When monoclinic Pb3STeSe (C2/m, #12) is calculated with PBEsol, the volume per atom is 29 Å3/atom.

When BiSeI (P21/m) (-1% biaxial strain in the (100) plane) is calculated with rev-vdW-DF2, the volume per atom is 35 Å3/atom. Experimentally, unstrained BiSeI (Pnma) has a volume of 32.34 Å³/atom (293 K, diffraction).